Simulation summary

Compound, Space group, Case, Theory, Remark, Volume [Å³ per atom], measured
SrMg2O3, Immm, -, SevenNet-0 (machine-learned potential), -, 12.6, -
Ba4Pb2BiAsSb2, Pm, -, r²SCAN, -, 41.4, -
NbRu4Zn2Ge, P4/mmm, -, optB88-vdW, -, 14.4, -
Cs3TaO2S2, Imm2, under 1 GPa, r²SCAN, -, 32.1, -
B2NSb, R3m, -, HSE, -, 11.9, -
BaTiO3, P21/m, -, PET-MAD-S 1.6 (machine-learned potential), -, 17.8, BaTiO3 (R3m): volume 12.84 Å³/atom (diffraction)
CsCoO2, P4/nmm, -, r2SCAN+rVV10, not the ground state; doubtful: it relaxed to a cell whose proportions differ from the given one's by over 8%, 16.9, -
ordered WSe1.25Te0.75, P3m1, -, r2SCAN+rVV10, -, 22.4, -
Zr2Sn, I4/mmm, -, LDA, -, 21.2, -
KTaO3, Pm-3m, +1% strain applied along the [111] axis, GGA-PBEsol, -, 12.7, "unstrained KTaO3 (Pm-3m): volume 12.69 Å³/atom (298 K, diffraction)"
In2TeS4, C2/m, -, HSE06+D3, -, 27.4, -
Ta4Mo, R-3m, -, EAM (force field), -, 17.5, -